Computed values

When Y2Cu2GeSn (P3m1) is calculated with PBEsol, the E_f is -0.68 eV/atom.

We ran PET-OMat-S+D3(BJ) (machine-learned potential) on neutral interstitial antimony in Ga2In4As3Sb3 (P3m1) (vs. pure elements, 36 atoms/cell) and found that its formation energy E_f is 1.49 eV.

We ran r2SCAN on the (001) surface plane of VHfO4 (Pmmm) (10.0-Å-thick slab) and found that its magnetization M is 0.17 Bohr magnetons per atom.

When the (001) surface plane of RuCs4O4 (I4/m) (11.8-Å-thick slab) is calculated with PET-OMat-S (machine-learned potential) (remark: not the ground state), the surface energy is 0.15 J/m^2.

We ran HSE06 on chalcopyrite AgGaSe2 (I-42d) and found that its calculated largest E_g near the Fermi energy is 1.418 eV and its calculated electronic gap between occupied and empty levels is 1.418 eV. Measurements on it find a band gap of 1.7 eV (optical absorption edge).

When W4Mn5Cr3Ge2Si2 (Fmm2) is calculated with r2SCAN, the average distance from Cr to its 14 nearest neighbors is 2.704 Å.

We ran r2SCAN on neutral interstitial rubidium in AuRbC2 (P4/mmm) (vs. pure elements, 32 atoms/cell) and found that its formation energy E_f is -0.15 eV.

We ran r2SCAN on a (001) slab of AlW (~11 Å thick, outermost Al replaced by Ni) (remark: doubtful) and found that its electronic density of states near the Fermi level (within about 0.2 eV) is 0.676 states/eV per atom.

When a neutral Pb vacancy (next to 3 S) in Pb5ZnS5Te (P1) (24-atom cell, from the pure elements) is calculated with r2SCAN, the formation energy E_f is 2.55 eV.

When the (001) surface plane of In6Zr5Hf (Immm) (13.2-Å-thick slab) is calculated with HSE06, the calculated band gap is 0.00 eV.

We ran TM on the (101) surface plane of Z-phase CrTaN (11.1-Å-thick slab) and found that its electronic density of states near the Fermi level (within about 0.2 eV) is 0.493 states/eV per atom.

When Zn substituting for In in MgSc2In (Cmcm) (1 in 12) is calculated with r2SCAN, the a-axis length is 6.762 Å, the cell parameter along the b axis is 10.37 Å, the c is 5.080 Å, the average distance from the dopant site to its 12 nearest neighbors is 3.124 Å and the ΔV/V (per-atom volumes) is -0.670 %.